Calculated properties

Calculations on Na2HgF6 (P-31m) with r²SCAN yield a net magnetic moment μ of 0.0 Bohr magnetons per atom.
With r²SCAN, we obtain for Be3Ti2N4 (P63/mmc) a density of 4.11 g cm⁻³, an energy above the convex hull of competing phases of 56 meV/atom, an E_coh per atom of 5.92 eV per atom and a density of states at the Fermi energy of 0.20 per eV per atom.
Experimentally, SrF2 (Fm-3m) has a volume of 15.54 Å³/atom (diffraction). Calculations on Ni2In-type strontium fluoride with r2SCAN0 yield a mean atomic volume of 14 Å³/atom.
With r²SCAN, we obtain for NaInO2 (R-3m) a modulus of rigidity of 64 GPa and an elastic modulus (E) of 159 GPa.
Calculations on ScRu2Al (Fm-3m) with r²SCAN yield an E_f of -0.6 eV per atom.
Calculations on SnPt₂Mg₂ (No. 127) with r²SCAN yield an E_f of -0.7 eV per atom.
Calculations on NbMnBa₂O₆ (No. 139) with r2SCAN+U yield a net magnetic moment μ of 0.0 Bohr magnetons per atom.
With GGA-PBE, we obtain for EuBaTe₂ (No. 166) a maximum atomic magnetic moment μ_max of 6.86 Bohr magnetons, a spontaneous magnetization of 0.52 T, an abs((N_↑ − N_↓)/(N_↑ + N_↓)) at EF of 89 % and an energy of the lowest non-ferromagnetic order relative to the ferromagnetic state of 2 meV per magnetic atom.